DFT results

NaMnVF6 (space group P-31c); DFT-PBE; volume: 12.9 Å³/atom
K3Cu3P2 (space group R-3m); DFT-PBE; volume: 24.0 Å³/atom; vs lab value: volume 23.53 Å³/atom (diffraction)
La2Ni2O5 (space group Pbam); DFT (r2SCAN); largest atomic moment: 1.41 μB; magnetisation: 0.00 T; lead of parallel spins over the best other order: -133 meV per magnetic atom
Mn3Cr2N5 (space group Cmc21); r2SCAN+rVV10; net moment: 0.00 μB/atom
Lu2Si2O7 (space group C2/m); hybrid DFT (HSE06); calculated band gap: 6.54 eV; vs lab value: optical gap 7.15 eV (10 K, exciton peak in synchrotron VUV luminescence excitation)
Fr2NaLuCl6 (space group Fm-3m); r2SCAN+rVV10; density: 4.75 g/cm³; energy above competing phases: -35 meV/atom
vacancy-ordered double perovskite Cs2PdBr6 (space group Fm-3m); r2SCAN+rVV10; net moment: 0.00 μB/atom
ZrMn2C2 (space group P-3m1); DFT (r2SCAN); largest atomic moment: 1.83 μB; magnetisation: 0.00 T; size of the spin polarisation at Fermi level: 0.0 %; lead of parallel spins over the best other order: -35 meV per magnetic atom
Cu2MgCo3O8 (space group R-3m); DFT (r2SCAN); volume: 9.5 Å³/atom
CsAl2NbO6 (space group P-1); DFT (r2SCAN); net moment: 0.00 μB/atom
Fe2Ir2H (space group I4/mmm); DFT (r2SCAN); largest atomic moment: 3.04 μB; magnetisation: 0.00 T; size of the spin polarisation at Fermi level: 0.0 %; lead of parallel spins over the best other order: -206 meV per magnetic atom
CaTi6O13 (space group P-1); DFT (r2SCAN); volume: 12.8 Å³/atom
Cs2PdF4 (space group P42/mnm); PBEsol, on the structure from r2SCAN+rVV10, of the electrons alone; refractive index in PBEsol: 1.555; birefringence in PBEsol: 0.014
MnIr4Zn2Sn (space group P4/mmm); DFT (r2SCAN); calculated band gap: 0.00 eV
Sr2PdO3 (space group Immm); G0W0@r2SCAN; calculated excess of the least direct gap over the band gap by G0W0, before the exciton: 0.38 eV
KLiUF8 (space group I-4); hybrid DFT (HSE06); calculated band gap: 4.68 eV
Ba2ZrSnO6 (space group Fm-3m); derived from the RPA on the volume (on PBEsol's orbitals); density by the RPA: 6.71 g/cm³
SiAs2O5 (space group P-421m); DFT-PBE; volume: 22.5 Å³/atom
ZnSc2Se4 (space group Fd-3m), compare: mixture; PBEsol against the same mixture; energy in PBEsol above the mixture of its competing phases: 25 meV per atom
Mn4Fe3S8 (space group I-4m2); r2SCAN+rVV10; energy of formation: -0.81 eV/atom
Re2Ni2Os (space group Ama2); DFT (r2SCAN); energy of formation: -0.03 eV/atom
Ca6MgNiSn (space group Immm), no spin; DFT (r2SCAN); density: 2.53 g/cm³; cohesive energy: 2.68 eV/atom; states at Fermi level: 0.852 per eV per atom
NaNiH3 (space group Pm-3m); DFT-PBE; density: 3.57 g/cm³; cohesive energy: 2.69 eV/atom; states at Fermi level: 0.17 per eV per atom
Mg2CoH5 (space group I4/mmm), no spin; DFT (r2SCAN); volume: 7.9 Å³/atom